| Compound | Space group | System | Method | Remark | Result | lab value |
|---|---|---|---|---|---|---|
| Ca2RuSbO6 | P2_1/c | temp. 600 K | DFT-r2SCAN | - | median free path ℓ of the phonons that carry heat 16 nm; median group velocity of heat-carrying phonons 3.5 km s⁻¹; median τ_ph (heat carriers) 3.6 ps | - |
| tetragonal niobium oxyphosphate | - | temp. 300 K | DFT-r2SCAN | - | cutoff frequency for 50% of the phonon heat transport 92 1/cm; cutoff frequency for 90% of the phonon heat transport 348 1/cm | - |
| wurtz-kesterite Li2CoSnS4 | - | - | DFT-r2SCAN | - | frequency of the highest phonon mode 408 1/cm; highest zone-centre LO frequency 408 1/cm; average phonon frequency 240 1/cm; Debye temperature Θ_D based on the mean phonon frequency ⟨ω⟩ 460 K; largest phonon band gap 40 1/cm; zero-point energy (ZPE) 44.6 meV per atom | - |
| PbFeO(BO3) | Pnma | temp. 600 K | r²SCAN+U | - | lattice thermal conductivity 1.6 W m-1 K-1; κ_lat without phonon-isotope scattering 1.7 W m-1 K-1; κ_lat (grain size 100 nm) 1.4 W m-1 K-1; phonon thermal diffusivity 0.57 mm²/s; volumetric heat capacity at constant volume 2.88 MJ/(m³ K); mode-heat-capacity-weighted average anharmonic linewidth as a percentage of frequency 5.8 | - |
| Nd4Si3S12 | R3c | - | DFT-r2SCAN | - | heat capacity per unit mass at constant volume and 298 K 0.395 J/g·K | - |
| La3RhO6 | R-3 | - | r²SCAN + SOC | The undoped crystal's own electrons and holes change the coefficient by 10 μV/K or more up to 10¹⁸ per cm³ at 900 K, and the second set's often at heavier doping and lower temperature too. Those values hang on the gap, and on giving electrons and holes the same relaxation time. r2SCAN usually makes a gap too narrow. HSE06 gives these bands a gap of 3.23 eV; The holes are so heavy that they may hop rather than move in bands, which the calculation assumes | intrinsic σ/τ along the a axis at 900 K 0.00015 ×10¹⁸ per Ω m s; intrinsic electrical conductivity in the c direction divided by the relaxation time at 900 K 0.00012 ×10¹⁸ per Ω m s | - |
| K4CdAs2 | R-3m | - | r²SCAN and r²SCAN+rVV10 | - | highest longitudinal-optic (LO) polar mode frequency 276 1/cm | - |
| AlB2-type tantalum diboride | - | - | PBEsol + SOC | - | ρ_a(300 K) 11 μΩ-cm; c-axis resistivity at 300 K 10 μΩ-cm | resistivity = 14 μΩ cm (295 K, handbook value), resistivity = 14 μΩ cm |